First-principles data

formula; symmetry; case; method; atomic volume [Å^3/atom]; experiment
S3Sn2Te3Zr; P3m1, no. 156; -; r2SCAN+rVV10; 28; -
Cu2Nb2S5Se; Cm, no. 8; -; DFT (r2SCAN); 17; -
Fe9Hf2Sc; R-3m, no. 166; -; DFT (PBEsol); 13; -
Al3CoRh2; Cmmm, no. 65; -; DFT (r2SCAN); 13; -
CuPd2Sn; Pmmn, no. 59; -; DFT (PBEsol); 15; -
AuPt2Sr6; P-31m, no. 162; -; vdW-DF3-opt1; 37; -
PbSn2MgS4; P2/m; -; DFT (PBEsol); 23; -
AsIn6N5; P31m, no. 157; -; LAK; 18; -
HgMgSe3Zn; P6_3mc, no. 186; at 6 GPa; DFT (LDA); 23; -
HfIn2Pt12Zr; I4/mmm, no. 139; +1.5% biaxial strain in the (110) plane; DFT (r2SCAN); 16; -
CrRh6Ru2; C2/m, no. 12; +2.4% biaxial strain in the (001) plane; SevenNet-0 (machine-learned potential); 14; -
alpha-NbPd3; -; at 4 GPa; TPSS; 15; NbPd3 (I4/mmm) at ambient pressure: volume = 15.01 Å³/atom (diffraction)